Computed values

Q: What does SevenNet-l3i5 (machine-learned potential) give for Sr3Si2As4 in C2/c?
A: The V/N is 27.6 Å^3/atom.
In the lab, it shows a volume of 26.78 Å³/atom (diffraction).